## fluorite-type CoSi2 in Fm-3m, +1.6% biaxial strain in the (001) plane
GFN1-xTB (tight binding) results
remark: without LO-TO splitting
maximum zone-center phonon frequency (no LO-TO splitting): 334 cm⁻¹

## HfTiNb₂Si₈ (hafnium titanium niobium silicide) in #44
MACE-MPA-0 (machine-learned potential) results
atomic volume: 15 Å^3/atom

## CsCl-type RuTi
PBEsol results
calculated density: 8.764 g cm⁻³
mean NN distance: 2.637 angstrom
unit-cell edge length a: 3.045 angstrom
mean distance between the titanium site and the 8 closest atoms: 2.637 angstrom
experimental value: a = 3.067 Å (diffraction)

## Al3B5N8 in P3m1
LDA results
DOS near E_F (about ±0.4 eV): 0.173 states/eV per atom